CBrN (P4/nmm) (pressurized to 0.5 GPa) was studied in PET-OMAD-S+D3(BJ) (machine-learned potential), where its lowest optical phonon at the zone centre (negative if imaginary) equals 69.10 cm⁻¹.
Within GGA-PBEsol, ZrNb2C2 (Immm) is found to have a volume of 13.8 Å³/atom.
Within PET-OMat-S (machine-learned potential), Ti6Ga2C (P4/mmm) is found to have an elastic constant C44 of 74.83 GPa, a Poisson's ratio (Hill average) of 0.276, a longitudinal speed of sound in a polycrystal of 6.386 km/s, a transverse speed of sound in a polycrystal of 3.555 km/s and an elastic Debye temperature of 475.2 K.
Within r²SCAN, Hf3SSeTe4 (P3m1) is found to have a density of states within about 0.2 eV of the Fermi level of 0.151 states/eV per atom.
CsMnI3 (Pm-3m) was studied in HSE06 (remark: doubtful), where its hole mass (harmonic mean over directions) equals 0.782 m_e.
ZrCoAs (P4/nmm) was studied in HISS, where its density of states within about 0.2 eV of the Fermi level equals 0.255 states/eV per atom.
CdAlSbSe (R3m) was studied in r²SCAN, where its lowest optical phonon at the zone centre (negative if imaginary) equals 44.67 cm⁻¹.
Within PET-OMat-S (machine-learned potential), YRhH6 (R-3m) (remark: without LO-TO splitting) is found to have a top optical phonon of 2015 cm-1.
Within PET-OMat-S (machine-learned potential), D022 ZrAl3 is found to have an elastic constant C44 of 87.34 GPa, a Poisson's ratio (Hill average) of 0.171, a longitudinal speed of sound in a polycrystal of 7.232 km/s, a transverse speed of sound in a polycrystal of 4.556 km/s and an elastic Debye temperature of 574.0 K.
Within GGA-PBEsol, a 2D form of Sn2GeSe6 (in-plane strain: +0.5%, biaxial) is found to have an energy relative to the unstrained cell of 0.425 meV/atom and a mean in-plane stress, positive in tension of 0.424 N/m.
Within SevenNet-0 (machine-learned potential), Nb2Fe3Mo (R-3m) (remark: without LO-TO splitting) is found to have a top optical phonon of 298 cm-1.
EuAu (Cmcm) was studied in LDA, where its net moment equals 3.52 μB/atom.
Within GGA-PBEsol, RbCl3 (R-3m) is found to have a density of 1.874 g/cm³, a mean distance to the nearest neighbour of 2.533 Å, a lattice constant a of 5.331 Å, a lattice constant c of 20.72 Å and a mean distance from the Rb site to its 6 nearest neighbours of 3.294 Å.
Within r²SCAN, Y3AsO6 (R-3) is found to have a density of 5.070 g/cm³, a mean distance to the nearest neighbour of 2.185 Å, a lattice constant a of 9.499 Å, a lattice constant c of 11.01 Å and a mean distance from the As site to its 6 nearest neighbours of 2.166 Å.
Within LDA, CaAl2 (R-3m) (remark: doubtful: it relaxed to a cell whose proportions differ from the given one's by over 8%) is found to have a volume of 22.3 Å³/atom. When CaAl2 (Fd-3m) is measured, the volume is 21.49 Å³/atom (diffraction).
BaGe3O4 (P-62c) was studied in GW (G0W0@HSE06), where its calculated smallest direct gap equals 3.701 eV.
Rb4HgP2 (R-3m) was studied in PET-OMAD-S (machine-learned potential), where its shear modulus (Hill average) equals 6.73 GPa, its Young's modulus (Hill average) equals 17.65 GPa, its elastic constant C11 equals 26.16 GPa, its elastic constant C12 equals 10.49 GPa, its elastic constant C13 equals 7.90 GPa and its elastic constant C33 equals 36.69 GPa.
Within r2SCAN+D3(BJ), W3TaS6Te2 (Imm2) is found to have an energy of formation of -0.83 eV/atom.
ordered AuAl0.5Ga0.5O2 (R-3m) was studied in GAM, where its elastic constant C13 equals 71.88 GPa, its elastic constant C33 equals 357.2 GPa, its elastic constant C44 equals 32.95 GPa, its Poisson's ratio (Hill average) equals 0.313, its longitudinal speed of sound in a polycrystal equals 4.851 km/s and its transverse speed of sound in a polycrystal equals 2.531 km/s.
SrO3 (P-42_1m) was studied in B1WC, where its calculated smallest direct gap equals 4.376 eV.
MgIrRhAl (F-43m) was studied in optB88-vdW, where its density of states within about 0.2 eV of the Fermi level equals 0.270 states/eV per atom and its mean Fermi velocity equals 9.272 10⁵ m/s.
Within GGA-PBEsol, NaFeBi2O6 (R3) is found to have a density of states within about 0.2 eV of the Fermi level of 0.310 states/eV per atom, a spin polarisation near the Fermi level of 69.03 % and a largest spin moment on one atom of 3.834 μB.
Within MS-B86bl, FeZn6 (Fm-3m) (ferromagnetic order) is found to have a net moment of 0.20 μB/atom.
Within LDA, a sheet of Ga4TeSeS2 (-1.5% uniaxial strain along a shortest lattice vector) is found to have a calculated smallest direct gap of 1.474 eV.